crystal & space group & case & lab value & method & remark & result \\
\hline
ordered Al$_{0.5}$InGa$_{0.5}$O$_3$ & #187 & - & - & DFT-r2SCAN & doubtful: two programs disagree under PBEsol & mean lattice thermal conductivity at 300 K 22.18 W/(m K); lattice thermal conductivity across the c axis at 300 K 23.70 W/(m K); mean lattice thermal conductivity at 300 K with a single isotope of each element 22.26 W/(m K) \\
Mg$_2$BeO$_3$ & #44 & - & - & PET-OMat-S (machine-learned potential) & - & bulk modulus 133 GPa \\
LaPdCuZn & R3m & - & - & DFT-HSE06 & - & density of states within about 0.2 eV of the Fermi level 0.471 states/eV per atom; mean Fermi velocity 6.001 10⁵ m/s; shear modulus (Hill average) 28.26 GPa; Young's modulus (Hill average) 75.11 GPa; elastic constant C11 125.6 GPa; elastic constant C12 58.97 GPa \\
tetragonal Ni$_3$Ta & - & ε$_{biax}$ = +1.2% in the (100) plane & - & EAM (force field) & without LO-TO splitting & highest zone-center phonon 286 cm-1 \\
Ni$_2$Si & #189 & - & Ni2Si (Pnma): band gap 0 eV (metallic, no gap) & AM05 & - & computed band gap 0.00 eV \\
SnAu$_2$ & #139 & - & - & DFT-r2SCAN & - & resistivity times mean free path, ρλ (along c) 14.83 10⁻¹⁶ Ω m² \\
delta-WN & - & ε$_{biax}$ = -1% in the (10$\bar{1}$0) plane & - & DFT-PBEsol & - & computed band gap 0.00 eV \\
CrTa$_4$ & #87 & - & - & DFT-r2SCAN & - & volume 16.8 Å³/atom \\
SrMg2PtPb & I4mm & - & - & DFT (LDA) & doubtful: it includes the strain energy of another functional's geometry & formation energy -0.54 eV/atom \\
AlN & R3m & - & AlN (P63mc): thermal conductivity 170 W/(m K) (packaging ceramic), thermal conductivity 285 W/(m K) (300 K); AlN (wurtzite, P63mc): thermal conductivity 260 W/(m K) & DFT-r2SCAN & - & lowest optical phonon at the zone centre (negative if imaginary) 144.4 cm⁻¹; mean lattice thermal conductivity at 300 K 225.6 W/(m K); lattice thermal conductivity across the c axis at 300 K 248.3 W/(m K); lattice thermal conductivity along the c axis at 300 K 180.1 W/(m K); mean lattice thermal conductivity at 300 K with a single isotope of each element 225.8 W/(m K) \\
MoCu2Ni & P4/mmm & - & - & SOGGA & - & computed band gap 0.00 eV \\
2H-WSe2 & P63/mmc & +2.25% biaxial strain in the (0001) plane & - & r²SCAN+D3(BJ) & - & strain normal to the (0001) plane -0.900 % \\
Pt$_2$CdSi$_2$ & #12 & - & - & PET-OMAD-S (machine-learned potential) & without LO-TO splitting & highest zone-center phonon 383 cm-1 \\
CuTaHf$_2$ & #123 & - & - & DFT-r2SCAN & - & lowest optical phonon at the zone centre (negative if imaginary) 86.34 cm⁻¹ \\
3R-MoSSe & - & - & - & r²SCAN+D3(BJ) & - & volume 19.1 Å³/atom \\
ordered Mg$_{0.375}$Hg$_{0.125}$Zn$_{0.5}$Te & #156 & - & - & PET-MAD-S 1.6 (machine-learned potential) & - & bulk modulus 40 GPa \\
ZrSe$_2$I$_2$ & #12 & ε$_{biax}$ = +1% in the (001) plane & - & GW (G0W0@r²SCAN) & - & computed band gap 2.32 eV \\
HfZr2MoN4 & I4/mmm & - & - & DFT-r2SCAN & - & formation energy -1.50 eV/atom \\
Au$_4$V$_3$Nb & #139 & - & - & PBEsol+SOC & doubtful: the run may have ended in a false, metastable or unconverged electronic or spin state & magnetic moment 0.00 μB/atom \\
ordered Cs$_2$MgPbAs$_{1.5}$P$_{0.5}$ & #42 & constrained to the Cs$_4$Mg$_2$Cd$_2$As$_3$P lattice & - & DFT-r2SCAN & - & lowest optical phonon at the zone centre (negative if imaginary) -110.8 cm⁻¹ \\
MgHfPtZn & F-43m & - & - & WC & - & density of states within about 0.2 eV of the Fermi level 0.448 states/eV per atom; mean Fermi velocity 4.328 10⁵ m/s \\
ordered ZnS$_{0.2}$Se$_{0.6}$Te$_{0.2}$ & #160 & - & - & PET-OMAD-S (machine-learned potential) & - & formation energy -0.38 eV/atom \\
B$_3$PAsSb & #44 & - & - & DFT-r2SCAN & - & volume 14.4 Å³/atom \\
CuAu$_3$ & #139 & ε$_{biax}$ = -2.4% in the (100) plane & unstrained CuAu3 (ordered L1_2, Pm-3m): band gap 0 eV (metallic, no gap) & DFT-r2SCAN & - & computed band gap 0.00 eV \\
Pb2Sn2SeTe3 & R3m & -0.5% biaxial strain in the (0001) plane & - & PBEsol0 & - & computed smallest direct gap 1.013 eV; energy relative to the unstrained cell 0.407 meV/atom; mean in-plane stress, positive in tension -0.389 GPa \\
ordered Sn$_{0.25}$Ge$_{0.75}$S$_{0.5}$Se$_{0.5}$ & #160 & at 1.5 gigapascals & - & DFT-PBEsol & - & change in volume -2.833 % \\
Cu$_2$SiTeS$_2$ & #9 & - & - & DFT-PBEsol & - & formation energy -0.28 eV/atom \\
SnS$_2$ & #166 & ε$_{biax}$ = -1.6% in the (0001) plane & unstrained SnS2 (P-3m1): highest zone-centre phonon 339 cm⁻¹ (single crystal, room-temperature far-infrared reflectivity) & rVV10 & without LO-TO splitting & highest zone-center phonon 341 cm-1 \\
ordered Sc$_{0.5}$In$_{0.5}$N & #38 & - & - & DFT-r2SCAN & - & lowest optical phonon at the zone centre (negative if imaginary) 125.8 cm⁻¹; mean lattice thermal conductivity at 300 K 12.85 W/(m K); mean lattice thermal conductivity at 300 K with a single isotope of each element 12.86 W/(m K) \\
MnCo4Ga3 & R-3m & -1.2% biaxial strain in the (0001) plane & - & DFT-PBEsol & - & volume 11.2 Å³/atom \\
ordered In$_{0.4}$Al$_{0.6}$P$_{0.2}$As$_{0.8}$ & #119 & +3.6% [001]/[100] shear strain & - & DFT-r2SCAN & - & computed smallest direct gap 1.411 eV \\
SnGeTe$_3$ & #162 & - & - & DFT (LDA) & - & density of states within about 0.4 eV of the Fermi level 0.326 states/eV per atom; shear modulus (Hill average) 12.74 GPa; Young's modulus (Hill average) 33.98 GPa; elastic constant C11 65.31 GPa; elastic constant C12 27.80 GPa; elastic constant C13 22.06 GPa \\